Within AM05, Sn2BO3Br [P321] (on the lattice of Pb2BO3Br) is found to have a polycrystalline shear modulus in the Voigt-Reuss-Hill approximation of 11.42 GPa, an E$_{VRH}$ of 29.39 GPa, a c$_{11}$ of 61.27 GPa, a c$_{12}$ of 32.16 GPa and a c$_{13}$ of 5.74 GPa.
Within PET-MAD-S 1.6 (machine-learned potential), Ba$_4$AsS$_3$ [Pm$\bar{3}$m, No. 221] ((111) biaxial strain, ε = +1.2%) is found to have an atomic volume of 34.6 Å³ per atom.
Within WC, Sc$_2$C [P$\bar{3}$m1, No. 164] ((0001) biaxial strain, ε = -1.5%) is found to have a D(E) averaged from about 0.2 eV below to about 0.2 eV above E$_F$ of 0.868 states/eV per atom and a ⟨v$_F$⟩ of 2.131 10⁵ m/s.
VNb$_2$WSe$_8$ [Pmm2, No. 25] was studied in rVV10, where its atomic volume equals 22.2 Å³ per atom.
Within r²SCAN, CaSiF6 (calcium fluorosilicate) [R-3] (remark: doubtful: it relaxed to a cell whose proportions differ from the given one's by over 8%) is found to have a lowest photon energy hν with α ≥ 10 μm⁻¹ of 9.914 eV, a 589 nm reflectivity of 2.463 %, a refractive index n (λ = 589 nm) of 1.372, an Im(ñ) at 589 nm of 0.000, a refractive index n (λ = 193 nm) of 1.432 and an Im(ñ) at 193 nm of 0.000.
Within r2SCAN0, CS2 [Pa-3] (at 1.5 GPa) is found to have a calculated energy gap of 4.70 eV.
MnFe$_3$Co$_2$Ni$_2$ [Amm2, No. 38] was studied in MEAM (force field), where its polycrystalline shear modulus in the Voigt-Reuss-Hill approximation equals 57.96 GPa, its E$_{VRH}$ equals 157.8 GPa, its Poisson's ratio (Hill) equals 0.361, its v$_L$ (polycrystal) equals 5.682 km s⁻¹, its transverse sound velocity v$_t$ of the polycrystalline aggregate equals 2.647 km s⁻¹ and its Debye temperature Θ$_D$ from the average sound velocity equals 393.3 K.
Nb$_5$O$_2$ [I4/mmm, No. 139] was studied in r2SCAN+D3(BJ), where its calculated energy gap equals 0.00 eV.
Rb2ScSbSe4 [P2/m] was studied in r²SCAN, where its B$_0$ equals 40 GPa.
Ta$_2$TiWCo$_8$ [P$\bar{4}$m2, No. 115] (P = 4 GPa) was studied in MACE-MPA-0 (machine-learned potential), where its atomic volume equals 12.3 Å³ per atom.
Co2AgSb4 [R-3m] was studied in r²SCAN, where its atomic volume equals 20.1 Å³ per atom.
SrAl$_2$O$_4$ [P2$_1$, No. 4] was studied in r²SCAN, where its atomic volume equals 13.7 Å³ per atom. In the lab, it shows a volume of 13.71 Å³/atom (diffraction).
Heusler ZrCo$_2$Al was studied in PBEsol+DMFT, where its maximum PM-phase persistent d-shell moment equals 0.389 Bohr magnetons, its maximum short-time (τ = 0) d-shell moment equals 1.432 Bohr magnetons and its quasiparticle mass enhancement equals 1.737.
TaTi2O6 [P-31m] (P-31m order with 33% unlike pairs) was studied in r²SCAN, where its crystallographic density D$_x$ equals 6.264 g/cm3, its ⟨d$_{NN}$⟩ equals 1.954 Å, its lattice parameter along the a axis equals 5.081 Å and its c lattice constant equals 8.839 Å.
Within HSE06, Pd2CuSn [P4/mmm] (on the lattice of Pd2AgSn) (remark: without LO-TO splitting) is found to have a highest-frequency Γ mode without LO–TO splitting of 170 cm^-1.
Within PBEsol, TiWN$_2$ [P3m1, No. 156] (uniaxially strained by +1.6% along [1$\bar{1}$00]) is found to have an average Poisson strain of -0.580 %.
Within r2SCAN+D3(BJ), Ti4SnS7Se3 [P3m1] is found to have a crystallographic density D$_x$ of 4.114 g/cm3, a ⟨d$_{NN}$⟩ of 2.476 Å, a lattice parameter along the a axis of 3.507 Å, a c lattice constant of 29.23 Å and an avg. NN distance at the Ti site (6 neighbors) of 2.466 Å.
Within HSE06+D3, LaLuCl$_2$Br$_4$ [C2, No. 5] is found to have an atomic volume of 37.1 Å³ per atom.
Within PET-OMat-S (machine-learned potential), In$_7$GaAs$_4$Sb$_4$ [Pm, No. 6] is found to have a wavenumber of the lowest-lying optical phonon at the Brillouin zone centre (negative if imaginary) of 19.80 cm^-1.
K2AlF6 [P-3m1] (at 5 GPa) was studied in LAK, where its D(E) averaged from about 0.2 eV below to about 0.2 eV above E$_F$ equals 1.345 states/eV per atom.
TlAlPo$_2$ [I4/mcm, No. 140] ((001) biaxial strain, ε = +4.5%) was studied in HSE06, where its lattice parameter along the a axis equals 9.186 Å, its c lattice constant equals 6.844 Å, its crystallographic density D$_x$ equals 7.468 g/cm3, its ⟨d$_{NN}$⟩ equals 2.914 Å, its smallest first-neighbour distance of thallium equals 3.422 Å and its maximum first-shell bond length around thallium equals 3.833 Å.
NbWSe$_2$Te$_2$ [P3m1, No. 156] ((0001) biaxial strain, ε = -0.5%) was studied in rev-vdW-DF2, where its E$_{strain}$ equals 0.677 meV per atom and its average in-plane normal stress (+ tensile, − compressive) equals -0.825 GPa.
FeGe$_2$SeTe$_2$ [Immm, No. 71] was studied in TM (remark: not the ground state; doubtful: it includes the strain energy of another functional's geometry), where its formation energy per atom equals 0.04 eV atom⁻¹.
BaTl2MoWO8 [R3m] was studied in HSE06+BSE, where its E$_B$ of the lowest-lying direct exciton equals 1.423 eV, its lowest bright exciton energy equals 3.912 eV and its RI at 589 nm (incl. excitons) equals 2.142.
Within PBEsol, PuCo$_2$ [Fd$\bar{3}$m, No. 227] (remark: doubtful) is found to have a net magnetization of 1.09 μB per atom.
Within PET-OMat-S (machine-learned potential), HoKSe$_2$ [R$\bar{3}$m, No. 166] is found to have a wavenumber of the lowest-lying optical phonon at the Brillouin zone centre (negative if imaginary) of 87.76 cm^-1.
Co$_2$B [I4/mcm, No. 140] was studied in OFR2, where its calculated energy gap equals 0.00 eV. In the lab, Co2B (I4/mcm) shows a band gap of 0 eV (a metal, no gap).
Ni$_3$HgAlGa [Pmmm, No. 47] ((001) biaxial strain, ε = -0.5%) was studied in r²SCAN, where its maximum first-shell bond length around gallium equals 2.503 Å and its strain along the (001) plane normal equals 0.603 %.
Within LDA, SnPtS2Te2 [P2/m] (-2.4% biaxial strain in the (001) plane) is found to have an atomic volume of 23.0 Å³ per atom.
YSc$_2$Ga$_2$N$_5$ [I4/mmm, No. 139] was studied in r²SCAN, where its formation energy per atom equals -1.22 eV atom⁻¹.
Mg$_3$Hg$_4$Se$_2$Te$_5$ [R3m, No. 160] (uniaxially strained by +0.8% along [0001]) was studied in r²SCAN, where its E$_{strain}$ equals 0.342 meV per atom and its longitudinal stress in uniaxial tension (+) or compression (−) equals 0.433 GPa.
Within HSE06+D3, thiourea (CH$_4$N$_2$S) [Pnma, No. 62] (P = 8 GPa) is found to have a calculated energy gap of 3.98 eV.